crystal & symmetry & system & method & computed electronic band gap [eV] & experimental value \\
\hline
triclinic NaCuHgHfSSe$_{3}$ & P1, triclinic & - & MS2 & 0.54 & - \\
tetragonal zinc gallium telluride (ZnGa$_{2}$Te$_{4}$) & P$\bar{4}$2m, tetragonal & - & mBJ & 1.29 & ZnGa2Te4 (phase not stated): band gap = 1.35 eV (298 K, defect chalcopyrite structure uncertain) \\
tetragonal AlB$_{4}$N$_{5}$ & I$\bar{4}$, tetragonal & (001) in-plane biaxial strain of +4.5%, no out-of-plane cell relaxation & DFT (r2SCAN) & 4.09 & - \\
tetragonal Pb$_{4}$CdTeSe$_{4}$ & I4/m, tetragonal & - & mBJ & 1.00 & - \\
trigonal Ca$_{3}$Mg$_{2}$Cu$_{2}$As$_{4}$ & P$\bar{3}$m1, trigonal & - & HISS & 1.23 & - \\
3R-molybdenum(IV) selenide & R3m, rhombohedral & - & PBE0 & 2.07 & MoSe2 (3-layer polytype, R3m): optical gap = 1.4 eV (nanostructure, 2 layers, 4 K, photoluminescence) \\
trigonal ordered Sc$_{0.25}$Al$_{0.75}$N & P3m1, trigonal & (0001) plane strained biaxially by -2% & GLLB-SC & 5.17 & - \\
tetragonal MgTaCo$_{2}$ & P4/mmm, tetragonal & (001) plane strained biaxially by +1.6% & hybrid DFT (HSE06) & 0.00 & - \\
monoclinic In$_{2}$SnBi$_{2}$ & C2/m, monoclinic & (100) plane strained biaxially by +1% & DFT (r2SCAN) & 0.00 & - \\
tetragonal Na$_{3}$ReO$_{4}$ & I$\bar{4}$2m, tetragonal & - & DFT-PBEsol & 1.54 & - \\
ScZnAlO4 & R3m & - & rVV10 & 2.98 & - \\
hexagonal Sc$_{3}$Zn$_{4}$Si$_{2}$ & P$\bar{6}$2m, hexagonal & - & TM & 0.00 & - \\
Ta2VN3 & Ima2 & - & DFT-PBEsol & 0.00 & - \\
triclinic ordered Si$_{0.625}$Ge$_{0.375}$ & P1, triclinic & - & GFN1-xTB (tight binding) & 0.00 & - \\
tetragonal Y$_{3}$Au$_{2}$Ge & P4/mmm, tetragonal & - & hybrid DFT (HSE06) & 0.00 & - \\
tetragonal ordered Mg$_{0.75}$Cd$_{0.25}$Te & P$\bar{4}$m2, tetragonal & - & DFT-PBEsol & 1.84 & Mg0.75Cd0.25Te (alloy, F-43m): band gap = 2.8 eV (film) \\